Computed values

compound  space group  case  theory  ab-plane electron-phonon resistivity at 300 K [μΩ cm]  phonon resistivity ρph parallel to c at T = 300 K [μΩ cm]  dimensionless electron–phonon coupling λel-ph  electron mean free path λ (300 K) [nm]  measured
IrRh2Ga3  P4/mmm  -  r2SCAN meta-GGA  14.27  15.78  0.248  14.35  -
WMo2  P4/nmm  lattice fixed to that of TaMo2  r2SCAN meta-GGA  7.140  7.619  0.389  11.95  -
TaZnNi  P63/mmc  -  r2SCAN meta-GGA  52.12  18.86  0.517  4.477  -
Hf3NbCN3  P3m1  lattice fixed to that of Hf3ZrCN3  r2SCAN meta-GGA  141.0  50.87  0.874  3.229  -
BaAuSi3  I4mm  -  r2SCAN meta-GGA  13.86  73.55  0.412  10.39  -
gamma-Nb4N3  -  -  DFT (PBEsol)  27.56  27.26  0.718  3.856  NbN0.75 (alloy): resistivity = 109 μΩ cm (300 K)
AgCu5  P-62m  -  r2SCAN meta-GGA  2.952  2.799  0.189  27.30  -
NbPt3  P6_3/mmc  lattice fixed to that of NbIr3  r2SCAN meta-GGA  39.53  42.29  0.396  6.881  -
tin arsenide (SnAs)  P6_3/mmc  -  DFT (PBEsol)  15.36  9.011  0.354  14.21  SnAs (Fm-3m): resistivity = 50 μΩ cm (298 K), electron–phonon coupling constant = 0.66 (single crystal, by McMillan's formula, inverted McMillan equation from Tc and calorimetric Debye temperature)
Ta3Mo5  P4mm  -  r2SCAN meta-GGA  5.691  10.46  0.232  16.42  -
NbCuIn2  P4/mmm  -  r2SCAN meta-GGA  10.11  8.718  0.133  22.23  -
CaCoRuGe2  I-4m2  -  r2SCAN meta-GGA  34.91  20.31  0.347  5.886  -